Simulation summary

YB12 (Fm-3m) by rSCAN → volume 8.0 Å³/atom; vs lab value: volume 8.11 Å³/atom (diffraction)
WSSe (P-3m1) by PBE+D3(BJ) → volume 18.6 Å³/atom